| Compound | Symmetry | Case | Method | Remark | Result | measured |
|---|---|---|---|---|---|---|
| ZrSnS4 | P2/m | sheet, 2 layers | HSE03 | - | ionization energy 7.05 eV | - |
| RuMo3Si4 | P-6m2 | - | PBEsol | - | volume 14.1 Å³/atom | - |
| Zn4La2C2AsP | P4mm | - | MACE-MPA-0 (machine-learned potential) | - | volume 18.7 Å³/atom | - |
| Zn5Ca | P6/mmm | - | r2SCAN | doubtful | density of states within about 0.4 eV of the Fermi level 0.320 states/eV per atom | - |
| ordered Zn0.5Hg0.5S0.5Te0.5 | Pmm2 | As_{Te}, 1 in 8 | r2SCAN | - | substitution energy 0.89 eV | - |
| Sb2MnFeO6 | R3 | - | LDA | not the ground state | net moment 0.71 μB/atom | - |
| alpha-GeSe | Pnma | sheet, 3 layers | rev-vdW-DF2 | - | computed band gap 0.89 eV | GeSe (Pnma): band gap = 1.26 eV (nanostructure, 4 layers, diffuse reflectance) |
| SrSnS3 | Pnma | neutral S vacancy (next to 2 Sn), 40-atom cell, from the pure elements | PBEsol | - | defect formation energy 1.62 eV | - |